At the evGW0@PBEsol level, Ca$_{3}$SbBrCl$_{2}$ in P4/mmm, no. 123 shows a calculated E$_{gap}$ of 3.73 eV.

According to HSE06, In$_{4}$N$_{2}$PSb in P3m1, no. 156 ((0001) in-plane biaxial strain of -1%) has a calculated E$_{gap}$ of 0.00 eV.

At the HSE06 level, ZrVSe$_{3}$Te in P3m1, no. 156 shows a calculated E$_{gap}$ of 0.00 eV.

According to LDA, CrPt$_{5}$ in P$\bar{6}$2m, no. 189 (remark: not the ground state) has a calculated E$_{gap}$ of 0.00 eV.

At the WC level, Pb$_{5}$CdSe$_{3}$Te$_{3}$ in P3m1, no. 156 shows a calculated E$_{gap}$ of 0.52 eV.

At the PBEsol level, ZrNb$_{3}$C$_{3}$ in R3m, no. 160 (under 1.5 GPa) shows a calculated E$_{gap}$ of 0.00 eV.

According to HSE06, KNaLi2Se2 in P4mm has a calculated E$_{gap}$ of 3.14 eV.

At the PBEsol level, Ba$_{2}$HfZrO$_{6}$ in Fm$\bar{3}$m, no. 225 (under 20 GPa) shows a calculated E$_{gap}$ of 3.56 eV.

According to LAK, Sr$_{2}$MgN$_{6}$C$_{6}$O$_{6}$ in R$\bar{3}$, no. 148 has a calculated E$_{gap}$ of 4.95 eV.

According to r2SCAN+rVV10, NbVMo$_{2}$ in Fm$\bar{3}$m, no. 225 has a calculated E$_{gap}$ of 0.00 eV.

According to LDA, Nb$_{4}$Rh$_{4}$Bi$_{3}$Sb in P$\bar{4}$3m, no. 215 has a calculated E$_{gap}$ of 0.00 eV.

At the DSH level, CaTiN$_{2}$ in P4/nmm, no. 129 (at the lattice parameters of CaHfN$_{2}$) shows a calculated E$_{gap}$ of 2.65 eV.

At the HSE06 level, NaCl-type strontium monoxide (shear strain of +3.6% between the [001] and [110] directions) shows a calculated E$_{gap}$ of 4.71 eV. Measurements on unstrained SrO (NaCl type, Fm-3m) find a band gap of 6.0 eV (approximate).

According to HLE17, cesium bisulfide in P2$_{1}$/m, no. 11 ((010) in-plane biaxial strain of +0.5%) has a calculated E$_{gap}$ of 4.50 eV.

According to PBEsol+DMFT, ScCo$_{3}$B$_{2}$ in P6/mmm, no. 191 (uniaxially strained by +1% along [11$\bar{2}$0]) has a calculated E$_{gap}$ of 0.00 eV.

At the TPSSh level, LiIrS$_{2}$ in R$\bar{3}$m, no. 166 shows a calculated E$_{gap}$ of 1.83 eV.

According to HSE06, ScReNi4 in F-43m has a calculated E$_{gap}$ of 0.00 eV.

At the HSE06 level, AuCu3-type YTl3 in Pm-3m shows a calculated E$_{gap}$ of 0.00 eV. Experiment gives it a band gap of 0 eV (L1_2, a metal, no gap).

At the M06-2X level, GeSSe in I2$_{1}$2$_{1}$2$_{1}$, no. 24 shows a calculated E$_{gap}$ of 5.51 eV.

According to r²SCAN, Zr$_{2}$Mg in I4/mmm, no. 139 (at the lattice parameters of Zr$_{2}$Cd) has a calculated E$_{gap}$ of 0.00 eV.

At the HISS level, Ti$_{2}$Co in I4/mmm, no. 139 (under 2 GPa) shows a calculated E$_{gap}$ of 0.00 eV. Experiment gives Ti2Co (Fd-3m) at ambient pressure a band gap of 0 eV (a metal, no gap).

According to RS-DDH, argon in Pm$\bar{3}$n, no. 223 (under 3 GPa) has a calculated E$_{gap}$ of 13.41 eV. In experiments on Ar (Fm-3m) at ambient pressure, the optical gap is 12.06 eV (n=1 exciton in vacuum-ultraviolet absorption).

According to HSE06+D3(BJ), NbS$_{2}$Cl$_{2}$ in C2/m, no. 12 has a calculated E$_{gap}$ of 2.44 eV. In the lab, it shows a band gap of 1.89 eV (single crystal, 298 K, indirect, optical absorption).

According to HSE06, SrMgPd$_{6}$ in P4/mmm, no. 123 has a calculated E$_{gap}$ of 0.00 eV.

At the HSE06 level, CsKH$_{2}$S$_{2}$ in Pm, no. 6 ((100) in-plane biaxial strain of +1%) shows a calculated E$_{gap}$ of 4.02 eV.

According to HSE12, Nb3Ru2Cu in P4/mmm has a calculated E$_{gap}$ of 0.00 eV.

According to WC, L12 TiPd$_{3}$ (+3% strain along [111], no Poisson relaxation) has a calculated E$_{gap}$ of 0.00 eV.

According to DD-PBE0, zinc-blende ZnS in F-43m (+2% biaxial strain in the (110) plane, other dimensions held) has a calculated E$_{gap}$ of 3.13 eV. Experimentally, unstrained ZnS (β, zincblende, F-43m) has a band gap of 3.84 eV.

According to mTASK, rock-salt barium monotelluride in Fm$\bar{3}$m, no. 225 ((001) in-plane biaxial strain of -1.5%) has a calculated E$_{gap}$ of 3.34 eV.

According to optB88-vdW, ordered In$_{0.5}$Ga$_{0.5}$P in R3m, no. 160 (at the lattice parameters of InGaAs$_{2}$) (remark: doubtful: the gap is so narrow that the bands may be crossed or inverted) has a calculated E$_{gap}$ of 0.04 eV. Experimentally, unstrained In0.5Ga0.5P (phase not stated) has a band gap of 1.8 eV.

At the LDA level, barium platinate in Cmcm, no. 63 shows a calculated E$_{gap}$ of 0.65 eV.

According to r2SCAN+rVV10, BaSrCu3O5 in Amm2 (-1% biaxial strain in the (001) plane) has a calculated E$_{gap}$ of 0.00 eV.